trigonal Mo2Se3Te (P3m1)
functional: rev-vdW-DF2
calculated bandgap: 0.55 eV
experiment: Mo2Se3Te (alloy, P63/mmc): optical gap 1.42 eV (1 layer, photoluminescence peak)

LaMoP3 (Ama2), at 2 GPa
functional: HSE
calculated bandgap: 0.00 eV

trigonal SnSiC2 (P3m1), -1.2% biaxial strain in the (0001) plane
functional: HSE
calculated bandgap: 1.81 eV

SnCdSeTe (Pmm2), on the lattice of PbCdSeTe
functional: GGA-PBE
remark: doubtful: the gap is so narrow that the bands may be crossed or inverted
calculated bandgap: 0.08 eV

CaF2-type nickel disilicide, at 6 GPa
functional: r²SCAN
calculated bandgap: 0.00 eV

rhombohedral CdZnAsCl (R3m), at 1 GPa
functional: rSCAN
calculated bandgap: 0.00 eV

orthorhombic LiAuO (Fddd), -2.25% uniaxial strain along [100]
functional: GGA-PBE
calculated bandgap: 0.74 eV

orthorhombic Zr3SnO8 (Immm)
functional: HSE
calculated bandgap: 4.24 eV

tetragonal Ca2ZnN2 (I4/mmm), +0.8% biaxial strain in the (001) plane
functional: GGA-PBEsol
calculated bandgap: 0.71 eV
experiment: unstrained Ca2ZnN2 (crystalline Ca2ZnN2, I4/mmm): band gap 1.6 eV (powder)

rhombohedral sodium metaniobate (R3c)
functional: HSE06@PBE
calculated bandgap: 4.78 eV
experiment: NaNbO3 (perovskite, Pbcm): band gap 3.3 eV

hexagonal HfNbN2 (P-6m2), at 15 GPa
functional: GGA-PBE
calculated bandgap: 0.00 eV

HfTiSi4 (Amm2), +3% biaxial strain in the (001) plane, other dimensions held
functional: GGA-PBE
calculated bandgap: 0.00 eV

wolframite-type indium orthotantalate
functional: LAK
calculated bandgap: 4.50 eV

indium mononitride, -1% biaxial strain in the (10-10) plane
functional: GGA-PBEsol
calculated bandgap: 0.00 eV
experiment: unstrained InN (P63mc): band gap 0.7 eV (300 K, direct)

zinc-blende BeS (F-43m), +1.5% uniaxial strain along [001]
functional: GW (G0W0@PBE)
calculated bandgap: 4.52 eV
experiment: unstrained BeS (F-43m): band gap 5.5 eV

γ-lithium beryllium silicate, -1.5% biaxial strain in the (001) plane
functional: PBE0@PBE
calculated bandgap: 8.48 eV

InBN2 (R-3m)
functional: HSE06@PBE
calculated bandgap: 1.09 eV

tetragonal Zr3GeO8 (I-42m)
functional: PBE0@PBE
calculated bandgap: 6.76 eV

WZrS4, 2D sheet
functional: GFN1-xTB (tight binding)
calculated bandgap: 0.34 eV

YZnIn (Imma)
functional: GGA-PBEsol
calculated bandgap: 0.00 eV

cubic Ga8P7As (F-43m), +1.5% biaxial strain in the (111) plane
functional: HSE06@PBE
calculated bandgap: 1.85 eV

tetragonal SrTiO3 (I4/mcm)
functional: r²SCAN
calculated bandgap: 2.50 eV
experiment: band gap 3.26 eV (perovskite, single crystal, 3 K, optical absorption)

In3Ga2P3As2 (R3m)
functional: B3LYP
calculated bandgap: 1.09 eV

Zr2TiCrN4 (P2/m)
functional: GGA-PBEsol
calculated bandgap: 0.00 eV

monoclinic CdZnTe2 (Cm), -1.5% biaxial strain in the (001) plane
functional: HSE06@PBE
calculated bandgap: 1.64 eV

WC-type niobium(III) nitride (P-6m2), +2.25% shear strain between [0001] and [1-100]
functional: GGA-PBE
calculated bandgap: 0.00 eV
experiment: unstrained NbN (phase not stated): band gap 0 eV (a metal, no gap)

W2Mo2Se3STe4, 2D sheet, +1% biaxial strain in its plane
functional: HSE06@PBE
calculated bandgap: 1.63 eV

monoclinic AlGa3As4 (Cm)
functional: HSE06@PBE
calculated bandgap: 1.52 eV
experiment: Ga0.75Al0.25As (alloy, F-43m): band gap 1.81 eV (film, 300 K, direct, reflectivity)

grattarolaite (Fe3PO7) (R3m)
functional: GGA-PBE
remark: doubtful
calculated bandgap: 0.31 eV

Ta3Nb5N8 (Pm), at 8 GPa
functional: GGA-PBEsol
calculated bandgap: 0.00 eV

orthorhombic W3MoSe8 (Imm2), -0.8% biaxial strain in the (010) plane
functional: GGA-PBE
calculated bandgap: 0.85 eV

cubic CaTiO3 (Pm-3m)
functional: r²SCAN
calculated bandgap: 2.34 eV
experiment: CaTiO3 (Pnma): band gap 3.5 eV (powder)